(10$\bar{1}$0) NiAs-type titanium(II) sulfide surface, film 11.0 angstroms in thickness
functional: DFT-PBEsol
remark: doubtful: it includes the strain energy of another functional's geometry
surface energy: 1.31 J m-2

monoclinic HfO2 (space group P21/c), (010) surface, 5.2 Å film
functional: DFT-PBEsol
remark: doubtful: the cell's symmetry or starting geometry may have kept it from a lower structure
electron affinity (EA): 1.81 eV
measured: HfO2 (phase not stated): electron affinity = 2.7 eV

palladium diselenide (PdSe$_2$) (space group Pbca)
functional: r2SCAN+rVV10
unit-cell parameter a: 6.203 Å
lattice parameter b: 6.204 Å
c: 6.208 Å
measured: a = 5.72, b = 5.8, c = 7.67 Å (diffraction, on the paper's own axes)

PZT 50/50 (Pb$_2$ZrTiO$_6$) (space group Amm2)
functional: MACE-MPA-0 (machine-learned potential)
average volume per atom: 14.9 Å³ per atom